- W3Mo3Ni2 [P4mm, No. 99]: MACE-MPA-0 (machine-learned potential) atomic volume 14.6 Å3/atom
- CoNiAu2Sn8 [Fmmm]: DFT (PBEsol) atomic volume 22.1 Å3/atom
- SiHBr3 [P63]: r2SCAN+D3(BJ) electron effective mass m* 0.92 m0
- marcasite FeS2 [Pnnm, No. 58], +1.2% uniaxial strain along [010]: TPSS electron effective mass m* 1.58 m0
- orthorhombic BaTiO3: revTPSS theoretical energy gap 1.89 eV; vs measured: BaTiO3 (perovskite, P4mm): band gap 3.3 eV (approximate)
- LiInO2 [R-3m, No. 166]: DFT (PBEsol) ΔHf -1.70 eV per atom
- V7Rh [I4/mmm, No. 139], -3% biaxial strain in the (001) plane: DFT (r2SCAN) εzz (z normal to the (001) plane) 2.815 %
- RuPd3Ge2Si2 [P4mm, No. 99]: BLYP mean density of states in a window of roughly ±0.2 eV centred on EF 0.237 states/eV per atom, DOS spin polarization near EF 21.40 %, highest spin magnetic moment among all atomic sites 0.469 μ_B
- thortveitite-type Lu2Si2O7, +2.25% shear strain between [001] and [010]: DFT (PBEsol) theoretical smallest direct gap 4.640 eV; vs measured: unstrained Lu2Si2O7 (C2/m): optical gap 7.15 eV (10 K, exciton peak in synchrotron VUV luminescence excitation)
- In2Al3As3Sb2 [Imm2], +1.5% biaxial strain in the (001) plane: PET-OMat-S (machine-learned potential) atomic volume 28.8 Å3/atom
- MgAlBr6 [Fm-3m, No. 225]: hybrid DFT (HSE06) mean density of states in a window of roughly ±0.2 eV centred on EF 0.654 states/eV per atom
- Ba4TiRuO8 [Cmmm, No. 65], -1% uniaxial strain along [010]: hybrid DFT (HSE06) theoretical energy gap 1.75 eV